1. Hf1 O5 W1 (space group I4mm, tetragonal), 1.5 GPa: PBE unit-cell parameter a 5.323 Å, length of lattice vector c 9.602 Å, crystal density 5.400 g/cm3, mean nearest-neighbour distance 1.874 Å, d_min(O–first shell) 1.821 Å, longest O–X distance (X = first-shell neighbor) 2.021 Å
2. In1 Nb1 O6 Sr2 (space group P4/mmm, tetragonal): LDA (remark: doubtful: the gap is so narrow that the bands may be inverted) electron effective mass m* 0.42 m₀
3. BeZnTe2 (space group P3m1): MACE-MPA-0 (machine-learned potential) Voigt–Reuss–Hill shear modulus 26.42 GPa, VRH Young's modulus 68.24 GPa, second-order elastic constant C11 92.10 GPa, second-order elastic constant C12 42.03 GPa, second-order elastic constant C13 26.78 GPa, second-order elastic constant C33 115.5 GPa
4. Al1 Cu1 N2 Rb1 (space group P-4m2, tetragonal), +1.5% (001) biaxial strain, out-of-plane dimension fixed: PW91 average DOS within approximately ±0.2 eV of the Fermi level 0.595 states/eV per atom
5. Pt2 Sn1 Te6 (space group P-3m1, trigonal), under uniaxial strain of -0.8% in the [0001] direction: optB88-vdW average DOS within approximately ±0.2 eV of the Fermi level 0.478 states/eV per atom, strain-induced change in total energy 0.194 meV per atom, tension-positive uniaxial stress -0.259 GPa
6. Mo1 Se1 Te1 (space group P63mc, hexagonal): rev-vdW-DF2 second-order elastic constant C13 12.95 GPa, second-order elastic constant C33 52.12 GPa, second-order elastic constant C44 19.21 GPa, Poisson's ratio νH in the Hill approximation 0.206
7. Mn2TiMoO7 (space group Cm): PBEsol reciprocal of the direction-averaged inverse hole effective mass 1.116 m₀, maximum spin magnetic moment on a single atom 3.818 Bohr magnetons
8. Cu1 Zr1 (space group R-3m, rhombohedral): MEAM (force field) cell volume per atom 18.1 Å³/atom
9. anatase HfO2: HSE06@PBE computed smallest direct gap 6.593 eV [measured: HfO2 (monoclinic, P21/c): smallest direct gap = 5.61 eV (powder, 300 K, diffuse reflectance)]
10. Al8 Co4 Sc1 (space group I4/mmm, tetragonal), biaxially strained by +0.8% in the (110) plane: LDA average DOS within approximately ±0.4 eV of the Fermi level 0.656 states/eV per atom
11. O3 Sn1 Ti1 (space group Imma, orthorhombic): LDA (remark: doubtful: it includes the strain energy of another functional's geometry) ΔHf -2.53 eV per atom
12. Cl2 Co1 (space group P-3m1, trigonal), keeping the CoBr2 lattice: rVV10 (remark: without LO-TO splitting) ω_max(Γ) 220 cm^-1